[PET-OMat-S (machine-learned potential)] hcp nickel (space group P63/mmc, hexagonal), +3% biaxial strain in the (0001) plane: volume = 11.2 Å³/atom [experiment: unstrained Ni (Fm-3m): volume = 10.94 Å³/atom (293 K, diffraction)]
[MACE-MPA-0 (machine-learned potential)] α-GeTe (space group R3m), -2.4% biaxial strain in the (0001) plane, other dimensions held (remark: without LO-TO splitting): highest zone-center phonon = 131 cm-1 [experiment: unstrained GeTe (rhombohedral ferroelectric, R3m): highest zone-centre phonon = 127 cm⁻¹ (Raman scattering)]